Computed values

TlAlF4 (P4/mmm, #123) by r2SCAN meta-GGA => mass density 6.08 g/cm^3, signed distance to the hull of all other phases (positive above) 7 meV atom⁻¹, energy of cohesion 4.79 eV per atom [observed: density 6.09 g/cm³ (tetragonal)]
Ba2Ge (P4_2/mnm, #136) by DFT (PBE) => V/N 51 Å^3/atom [observed: Ba2Ge (Pnma): volume 38.42 Å³/atom (diffraction)]
Cs2LiAlF6 (Fm-3m, #225) by PBE0 => computed E_gap 9.9 eV
Cu5Ni2O8 (Immm, #71) by a learned potential, which relaxed it where DFT didn't => MLIP-optimized volume 11.85 Å^3/atom, MLIP formation energy of the MLIP-relaxed structure -0.729 eV per atom, energy relative to competing phases after MLIP-only relaxation 126 meV atom⁻¹
defect chalcopyrite CdIn2Te4 by DD-r2SCANH with spin-orbit coupling => DD-r2SCANH minimum direct gap minus fundamental gap 0.00 eV
SiAsH (R-3) by r2SCAN meta-GGA => mass density 3.20 g/cm^3, signed distance to the hull of all other phases (positive above) 44 meV atom⁻¹, energy of cohesion 3.33 eV per atom
KAlSe2 (I-42d, #122) by DFT (PBE) => V/N 30 Å^3/atom
C11b NbSi2 (I4/mmm) by DFT (PBE) => magnetic moment per atom 0.0 μB/atom
YbZrF6 (Fm-3m) by the free ion's multiplets => effective paramagnetic moment μ_eff of the isolated f-electron ion at room temperature 0.00 μ_B
K2Mn2MoN4 (P4_2/nnm, #134) by r2SCAN meta-GGA => largest altermagnetic splitting between spin-up and spin-down bands 0.75 eV, average AM spin splitting 0.287 eV, altermagnetic (AM) stabilisation energy ΔE = min(E_non-AM) − min(EAM) 0.4 meV per magnetic atom
Tl2Cd3(CN2)4 (C2/m) by r2SCAN+rVV10 => mass density 5.79 g/cm^3, signed distance to the hull of all other phases (positive above) 29 meV atom⁻¹, energy of cohesion 4.59 eV per atom
KBiPtHfO6 (R3, #146) by HSE06 hybrid DFT => computed E_gap 3.5 eV